First-principles data

Calculations on Ti6O in P-31m (+2% uniaxial strain along [0001], other dimensions held) with r²SCAN+rVV10 yield an electronic density of states near the Fermi level (within about 0.2 eV) of 0.731 states/eV per atom.
With HSE12s, we obtain for phosphorus (P) in R-3m, #166 (input structure in space group C2/m) an electronic density of states near the Fermi level (within about 0.2 eV) of 0.100 states/eV per atom and a ΔE relative to R-3m of 0.00 meV/atom.
With TASK, we obtain for Mg2Ga2O5 in P6_3/mmc, #194 (remark: doubtful) an orientationally averaged effective hole mass (harmonic average) of 1.985 m_e.
With DFT (PBEsol), we obtain for Mo3V2 in P4/mmm, #123 a D_calc of 9.076 g/cc, an avg. NN distance rNN of 2.640 angstrom, a cell length a of 3.057 angstrom, a lattice parameter c of 15.27 angstrom and a mean V-site bond distance (CN = 8) of 2.639 angstrom.
With r²SCAN+D3(BJ)+SOC, we obtain for C5H7I2N5 in Pnma, #62 a computed band gap of 1.92 eV.
As measured, unstrained Mo3Te4 (R-3) has a volume of 24.94 Å³/atom (293 K, diffraction). Calculations on Chevrel-phase Mo3Te4 (-2% [0001] uniaxial strain) with PET-MAD-S 1.6 (machine-learned potential) yield a cell volume per atom of 26.2 A^3/atom.
Measurements on unstrained W2C (orthorhombic, Pbcn) find a band gap of 0 eV (metallic, no gap). Calculations on ditungsten carbide (W2C) in P-31m, #162 (+0.8% [0001] uniaxial strain) with HSE06 hybrid DFT yield a computed band gap of 0.00 eV.
Calculations on KGaSe2 in I-42d, #122 with HSE06 hybrid DFT yield an electron effective mass of 0.29 m_e.
With HSE06 hybrid DFT, we obtain for potassium hexafluorobromate (KBrF6) in R-3m, #166 a computed smallest direct gap of 4.957 eV and an orientationally averaged effective hole mass (harmonic average) of 2.516 m_e.
Calculations on AlGaSSe2 in P4_3, #78 with optB88-vdW (remark: doubtful: it includes the strain energy of another functional's geometry) yield a total-energy difference E − E(ordered Pmm2) of 1.754 meV/atom.
With optB86b-vdW, we obtain for Ti8Al4CN3 in P-3m1, #164 (-3% [1-100] uniaxial strain) an electronic density of states near the Fermi level (within about 0.4 eV) of 0.445 states/eV per atom.
Calculations on NbSnS4 in Pmmn with DFT-LDA yield a cell volume per atom of 20.1 A^3/atom.
Calculations on UHg2 in P6/mmm, #191 with HISS (remark: doubtful; without LO-TO splitting) yield a highest Γ-point phonon frequency of 117 cm-1.
With GFN1-xTB (tight binding), we obtain for Nb4WSe10 in R3m, #160 ((0001) in-plane biaxial strain of +1.5%) an electronic density of states near the Fermi level (within about 0.4 eV) of 0.857 states/eV per atom.
Calculations on HfTe in P63/mmc with HSE06 hybrid DFT yield an electronic density of states near the Fermi level (within about 0.2 eV) of 0.265 states/eV per atom.
With DFT-LDA, we obtain for Fe2Ir4Au3 in C2/m, #12 an electronic density of states near the Fermi level (within about 0.2 eV) of 1.186 states/eV per atom, a spin polarization around the Fermi energy of 12.48 % and a largest local magnetic moment (spin contribution) of 2.623 μ_B.
With evGW@r²SCAN, we obtain for Tl2TaSBr5 in I4mm, #107 a computed band gap of 4.02 eV.
Calculations on Co7Ag in Fm-3m, #225 (keeping the Rh7Ag lattice) with BEEF-vdW yield an electronic density of states near the Fermi level (within about 0.2 eV) of 1.628 states/eV per atom, a spin polarization around the Fermi energy of -78.16 % and a largest local magnetic moment (spin contribution) of 1.877 μ_B.
Calculations on Na3TaSe4 in I-42m, #121 with DFT-LDA yield a computed band gap of 2.20 eV.
With HSE06 hybrid DFT, we obtain for TiSTe in P3m1 a computed band gap of 0.00 eV.
With DFT (PBEsol), we obtain for CoPt4 in I4/mmm, #139 a magnetization M of 0.55 μB per atom.
With vdW-DF-cx, we obtain for PbZn4S3Se2 in R3m a formation energy per atom of -0.65 eV/atom.
Calculations on CeZnIn in P6_3/mmc, #194 with HSEsol (remark: doubtful: the run may have ended in a false, metastable or unconverged electronic or spin state) yield a magnetization M of 0.49 μB per atom.
Calculations on CsK2TlCl4 in P2/m, #10 ((010) in-plane biaxial strain of +1%) with r2SCAN meta-GGA yield a computed band gap of 4.50 eV.